Calculated properties

Calculations on Na2InGaSe4 in I-42m with HSE06 yield a theoretical bandgap energy of 1.75 eV.

With HSE06, we obtain for PdNiSn4 in R-3m (on the lattice of CoNiSn4) a lowest optical-branch frequency at the BZ center (negative for an imaginary mode) of 69.80 cm^-1.

With PBEsol+DMFT, we obtain for NbV2Si6 in C222 a maximum long-time d-shell magnetic moment in the paramagnetic phase of 0.210 μB, a maximum instantaneous local moment of a d shell of 1.842 μB and a QP mass enhancement of 1.182.

With SG4, we obtain for WRh in P4/mmm an electronic density of states near the Fermi level (within about 0.2 eV) of 0.474 states/eV per atom, a Fermi-surface average of v_F of 7.504 10⁵ m/s, a polarization-averaged intraband plasma energy of 7.094 eV, an intraband plasma energy for polarisation parallel to the basal plane of 7.296 eV, an unscreened plasma frequency along c of 6.673 eV and a direction-averaged ρλ of 7.781 10⁻¹⁶ Ω m².

Calculations on SrCaPt3Zn in R3m (at a pressure of 15 GPa) with AM05 yield a V/N of 16.9 Å³/atom.

With optB86b-vdW, we obtain for RuAu3 in Cmmm a theoretical bandgap energy of 0.00 eV.

With HISS, we obtain for Y2C3N6 in C2/m (-4.5% biaxial strain parallel to (001), zero out-of-plane strain) (remark: without LO-TO splitting) a highest Γ-point phonon frequency of 2230 cm^-1.

Calculations on Cs2AgRhH6 in P-3m1 with HISS yield an incompressibility of 20 GPa.

Calculations on Ti6AlSn in P4/mmm with optB88-vdW yield an electronic density of states near the Fermi level (within about 0.2 eV) of 1.146 states/eV per atom.

With HSE06, we obtain for YSc3In4 in I4/mmm a lowest optical-branch frequency at the BZ center (negative for an imaginary mode) of 30.66 cm^-1.

Calculations on rhombohedral Ba2BiTaO6 with MN12-L (remark: doubtful: the cells may differ in a second way, such as a distortion that only some of them made, so their differences needn't come from the stated change) yield a theoretical smallest direct gap of 3.115 eV. Measurements on Ba2BiTaO6 (R-3) find a band gap of 3.2 eV (film, 40 nm, optical absorption).

With PET-OMAD-S+D3(BJ) (machine-learned potential), we obtain for ScInN2 in I4_1/amd a lowest optical-branch frequency at the BZ center (negative for an imaginary mode) of 148.4 cm^-1, a lattice thermal conductivity at 300 K, averaged over x, y and z of 10.87 W m⁻¹ K⁻¹, a lattice thermal conductivity κ_⊥ (normal to c) at 300 K of 11.26 W m⁻¹ K⁻¹, a c-axis κ_lat at 300 K of 10.09 W m⁻¹ K⁻¹ and a directionally averaged lattice thermal conductivity at 300 K without isotope scattering of 10.88 W m⁻¹ K⁻¹.